DFT results

According to r2SCAN+SOC, MgTl₂SiTe₄(100) (No. 121) (12.5 Å thick layer) has a calculated band gap of 0.87 eV.
According to HSEsol, a thin (10-10)-oriented layer of Li₃LaAs₂ (approximately 11 Å thick, with Ag on the outermost Li sites) has a calculated smallest direct gap of 0.723 eV.
Measurements on bulk In3GaAs4 (alloy, F-43m) find a band gap of 0.57 eV (13 K, photoluminescence). According to r2SCAN+D4, the (11-20) surface of In3GaAs4 (P3m1) (6.3 Å film) has a calculated smallest direct gap of 1.257 eV.
At the r2SCAN+SOC level, Au_La[0] (14-fold site) in La₅Pd₂Au (No. 140) (32 atoms per supercell, pure elements as reference) (remark: doubtful: it includes the strain energy of another functional's geometry) shows a defect formation energy of -1.03 eV.